The (001) surface of Au3In [Pmmn] (15.4 Å film) was studied in HSE06 (remark: doubtful: it includes the strain energy of another functional's geometry), where its surface energy σ equals 0.65 J m⁻². Within PBEsol, orthorhombic Ir5V [Cmmm, orthorhombic] is found to have a compression modulus of 363 GPa. Within vdW-DF-cx, a neutral Cu-on-Pt antisite defect (Cu_Pt) (next to 8 Al, 1 Cu and 2 Pt) in triclinic Al9Cu2Pt4 [P-1, triclinic] (30-atom supercell, referenced to the pure elements) (remark: doubtful: it includes the strain energy of another functional's geometry) is found to have a defect formation enthalpy ΔHf of 1.95 eV. A substitutional Pt impurity at the Cr site (Pt_Cr) in rhombohedral AlCrGa2O6 [R3, rhombohedral] (on 1 of 4 sublattice sites) was studied in r2SCAN+rVV10, where its net spin magnetisation per cell equals 10 Bohr magnetons and its largest atomic spin magnetic moment equals 2.563 Bohr magnetons. A neutral H interstitial (H_i) in orthorhombic Ag14AlMg [Amm2, orthorhombic] (supercell of 32 atoms) was studied in AM05, where its density of states within about 0.4 eV of the Fermi energy equals 0.287 states/eV per atom. A substitutional Au impurity at the Cu site (Au_Cu) in tetragonal CuH2Ti2 [I4/mmm, tetragonal] (on 1 of 5 sublattice sites) was studied in PBEsol, where its energy of substitution equals -0.63 eV. tetragonal Mo8Ta [I4/mmm, tetragonal] was studied in PBEsol (remark: without LO-TO splitting), where its maximum zone-center phonon frequency (no LO-TO splitting) equals 275 cm-1. Within LDA, monoclinic Co7IrNi2(100) surface [C2/m, monoclinic] (12.5 Å thin film) is found to have a density of states within about 0.2 eV of the Fermi energy of 1.394 states/eV per atom, a spin polarization P close to the Fermi level of -50.94 % and a largest atomic spin magnetic moment of 1.791 Bohr magnetons. P substituting for Se in BaAg2SnS2Se2 [C2] (1 in 8) was studied in r2SCAN+SOC (remark: doubtful: it includes the strain energy of another functional's geometry), where its energy of substitution equals 1.67 eV. Within SCAN+rVV10, orthorhombic GaHf5(010) surface [Cmmm, orthorhombic] (19.6 Å thin film) is found to have a calculated bandgap of 0.00 eV. Within r2SCAN, orthorhombic GeLaPt2(110) surface [Pnma, orthorhombic] (7.7 Å thin film) is found to have a mean NN distance of 2.588 Å, a film thickness (nucleus to nucleus) of 6.027 Å and a shortest interatomic distance d_min of 2.460 Å. Neutral interstitial La (La_i) in tetragonal LaSc3Zn4 [P4/mmm, tetragonal] (supercell of 32 atoms) was studied in PBEsol, where its density of states within about 0.4 eV of the Fermi energy equals 0.883 states/eV per atom. orthorhombic Al6InN7 [Imm2, orthorhombic] was studied in r2SCAN, where its unit-cell edge length a equals 3.142 Å, its unit cell dimension b equals 22.16 Å and its lattice constant c equals 4.444 Å. Within PBEsol, the (11-20) surface of Pd2NiAu [R-3m] (6.9 Å film) is found to have a surface energy σ of 1.77 J m⁻². tetragonal CuFe2Zr3 [P4/mmm, tetragonal] was studied in EAM (force field), where its lowest optical phonon frequency at Γ (imaginary shown as negative) equals 106.3 cm-1. Within LDA, orthorhombic C2Hf3N3Ti2(010) surface [Imm2, orthorhombic] (4.5 Å thin film) is found to have an E_vac − EF of 2.78 eV. A substitutional Re impurity at the In site (Re_In) in TiAl3-type InPd3 (on 1 of 8 sublattice sites) was studied in MVS, where its density of states within about 0.4 eV of the Fermi energy equals 0.518 states/eV per atom. A neutral O vacancy (V_O) (site 2 of 4) in orthorhombic K3NbO9Ta2 [Cmmm, orthorhombic] (supercell of 30 atoms) was studied in DD-RSH-CAM (remark: doubtful: the run may have ended in a false, metastable or unconverged electronic or spin state), where its calculated widest band gap in the vicinity of the Fermi level equals 3.388 eV, its calculated energy of the lowest unoccupied state relative to the highest occupied state equals 0.000 eV, its net spin magnetisation per cell equals 0.250 Bohr magnetons and its largest atomic spin magnetic moment equals 0.039 Bohr magnetons. Within r2SCAN, tetragonal AgCrPd2 [P4/mmm, tetragonal] is found to have a V/N of 15.4 Å3/atom. tetragonal N5Nb4 [I4/m, tetragonal] was studied in PET-MAD-S 1.6 (machine-learned potential), where its V/N equals 11.2 Å3/atom. Experimentally, N5Nb4 (I4/m) has a volume of 11.28 Å³/atom (diffraction). Within r2SCAN, a neutral O interstitial (O_i) in hexagonal B3Ir2 [P6_3/mmc, hexagonal] (70-atom cell, Ir-rich growth conditions) (remark: doubtful: the cells may differ in a second way, such as a distortion that only some of them made, so their differences needn't come from the stated change) is found to have a defect formation enthalpy ΔHf of 0.11 eV. Within PBEsol, rhombohedral Fe3Ge2 [R-3m, rhombohedral] is found to have a lowest optical phonon frequency at Γ (imaginary shown as negative) of 117.0 cm-1. Within WC, monoclinic AlLa2Si [P2_1/m, monoclinic] is found to have a density of states within about 0.2 eV of the Fermi energy of 0.947 states/eV per atom. Within PBEsol, a substitutional S impurity at the O site (S_O) (4-fold site) in trigonal Ba2NaO9Ta3 [P-3m1, trigonal] (on 1 of 18 sublattice sites) is found to have an energy of substitution of 3.62 eV. hexagonal Ga2Mg6Mn(10-10) surface [P-62m, hexagonal] (20.8 Å thin film) was studied in r2SCAN (remark: not the ground state), where its mean NN distance equals 2.883 Å, its film thickness (nucleus to nucleus) equals 19.08 Å and its shortest interatomic distance d_min equals 2.828 Å. Within HSEsol+SOC, MgLa2Co2 [P4/mbm] is found to have a density of states within about 0.2 eV of the Fermi energy of 0.670 states/eV per atom. Within r2SCAN, monoclinic Cu2O5Y2(010) surface [C2/m, monoclinic] (3.9 Å thin film) is found to have a mean NN distance of 1.936 Å, a film thickness (nucleus to nucleus) of 2.120 Å and a shortest interatomic distance d_min of 1.835 Å. A neutral N interstitial (N_i) in hexagonal copper germanide [P6_3/mmc, hexagonal] (supercell of 24 atoms) was studied in MS2, where its density of states within about 0.4 eV of the Fermi energy equals 0.288 states/eV per atom. Within r2SCAN, a substitutional Cu impurity at the Ru site (Cu_Ru) in trigonal Ba3CaO9Ru2 [P-3m1, trigonal] (25% Cu doping) (remark: doubtful: two programs disagree under PBEsol) is found to have a density of states within about 0.4 eV of the Fermi energy of 0.396 states/eV per atom, a net spin magnetisation per cell of 3.218 Bohr magnetons and a largest atomic spin magnetic moment of 1.521 Bohr magnetons. Within HSE06, orthorhombic CdTe2Zn(010) surface [Pmc2_1, orthorhombic] (7.7 Å thin film) is found to have a calculated minimum direct band gap of 2.424 eV. Li substituting for Mg in MgYAlGe2 [P3m1] (11.1% Li) was studied in r2SCAN, where its unit-cell edge length a equals 4.251 Å, its lattice constant c equals 6.919 Å, its ⟨dNN⟩ (dopant site, 7-fold coordination) equals 2.747 Å and its atomic volume change ΔΩ/Ω0 equals -0.465 %. A neutral Al-on-Sb antisite in Ga2Al2P3Sb [P3m1] (32-atom cell) was studied in r2SCAN (remark: doubtful), where its net spin magnetisation per cell equals 0.221 Bohr magnetons and its largest atomic spin magnetic moment equals 0.038 Bohr magnetons.